Computed values

| Formula | Space group | System | Theory | Volume [Å³ per atom] | observed |
|---|---|---|---|---|---|
| Ba3La | Cmmm, no. 65 | - | PBEsol | 49.6 | - |
| LaCu2InO4 | P-3m1, no. 164 | (0001)-plane biaxial strain: +3% | SevenNet-0 (machine-learned potential) | 17.1 | - |
| RuGa2 | Fddd | +2% biaxial strain in the (100) plane | HSE06 | 14.3 | - |
| WPtS2Se2 | C2/m | - | rVV10 | 21.3 | - |
| TiAg | Pmma | +2.4% biaxial strain in the (010) plane | PET-OMat-S (machine-learned potential) | 17.5 | unstrained TiAg (P4/mmm): volume 17.17 Å³/atom (diffraction) |
| Ge5S2Se3 | I4/mmm, no. 139 | - | AM05 | 20.6 | - |
| Cu3Ge | I4/mmm, no. 139 | - | SCAN+rVV10 | 12.0 | - |
| MgZnO2 | R-3m, no. 166 | [0001] axis strained uniaxially by +0.8% | LDA | 9.2 | - |